{"formula": "ordered W0.5Mo0.5O3", "sg": "P2_1, monoclinic", "xc": "MACE-MPA-0 (machine-learned potential)", "volume [Å³ per atom]": 14.6}
{"formula": "Ag2Al5", "sg": "R-3m, rhombohedral", "xc": "SevenNet-0 (machine-learned potential)", "volume [Å³ per atom]": 16.9}
{"formula": "Al3GaNAs3", "sg": "Cm, monoclinic", "xc": "SevenNet-0 (machine-learned potential)", "volume [Å³ per atom]": 19.7}
{"formula": "Al3InGaAs5", "sg": "Pm, monoclinic", "xc": "DFT-r2SCAN", "volume [Å³ per atom]": 23.9}
{"formula": "antiferrodistortive strontium titanium trioxide", "expt.": "volume 11.84 Å³/atom (diffraction)", "xc": "CHGNet 0.3.0+D3(BJ) (machine-learned potential)", "volume [Å³ per atom]": 12.0}
{"formula": "Ti4CN3", "sg": "P4/mmm, tetragonal", "xc": "DFT-PBEsol", "volume [Å³ per atom]": 9.4}
{"formula": "In5SbPAs3", "sg": "P1, triclinic", "xc": "GFN1-xTB (tight binding)", "volume [Å³ per atom]": 28.9}
{"formula": "α-gallium mononitride", "expt.": "volume 11.52 Å³/atom (diffraction)", "xc": "DFT-PBE", "volume [Å³ per atom]": 11.8}
{"formula": "ordered Sn0.25Ge0.75", "sg": "R3m, rhombohedral", "xc": "DFT-PBEsol", "volume [Å³ per atom]": 25.8}
{"formula": "Na2PdH4", "sg": "I4/mmm, tetragonal", "xc": "RPBE", "volume [Å³ per atom]": 14.2}
{"formula": "alpha-ditantalum carbide", "expt.": "volume 13.77 Å³/atom (293 K, diffraction)", "xc": "DFT-r2SCAN", "volume [Å³ per atom]": 13.8}
{"formula": "Li2BaMgAsPO8", "sg": "P3, trigonal", "xc": "MACE-MPA-0 (machine-learned potential)", "volume [Å³ per atom]": 12.0}
{"formula": "2H-barium manganese trioxide", "sg": "P6_3/mmc, hexagonal", "expt.": "volume 13.54 Å³/atom (diffraction)", "xc": "DFT-PBEsol", "volume [Å³ per atom]": 13.4}
{"formula": "Mg3ZnSe3S", "sg": "P4/mmm, tetragonal", "xc": "SevenNet-l3i5 (machine-learned potential)", "volume [Å³ per atom]": 19.9}
{"formula": "HfSnSeS3", "sg": "C2/m, monoclinic", "xc": "PBE+D3(BJ)", "volume [Å³ per atom]": 23.1}
{"formula": "cubic ruthenium ditelluride", "expt.": "volume 21.75 Å³/atom (diffraction)", "xc": "PET-OMAD-S (machine-learned potential)", "volume [Å³ per atom]": 21.8}
{"formula": "PtAuSnGe7", "sg": "P1, triclinic", "xc": "DFT-PBEsol", "volume [Å³ per atom]": 18.8}
{"formula": "MgZn2Si3N6", "sg": "Cm, monoclinic", "xc": "PBE+D3(BJ)", "volume [Å³ per atom]": 10.6}
{"formula": "WCu", "sg": "P4/mmm, tetragonal", "xc": "DFT-PBE", "volume [Å³ per atom]": 14.1}
{"formula": "Ta5NbHgSn", "sg": "Pmm2", "xc": "DFT-PBE", "volume [Å³ per atom]": 18.7}
{"formula": "Ge2Sb2Se2Te2S", "sg": "Cm", "xc": "DFT-PBE", "volume [Å³ per atom]": 29.7}
{"formula": "Rh2SiGe", "sg": "Pmc21", "xc": "DFT-PBEsol", "volume [Å³ per atom]": 14.1}
{"formula": "LaAgSb2", "sg": "P4/nmm, tetragonal", "xc": "DFT-PBEsol", "volume [Å³ per atom]": 25.5}
{"formula": "Pb2TeSe", "sg": "Cm", "xc": "DFT-PBE", "volume [Å³ per atom]": 33.7}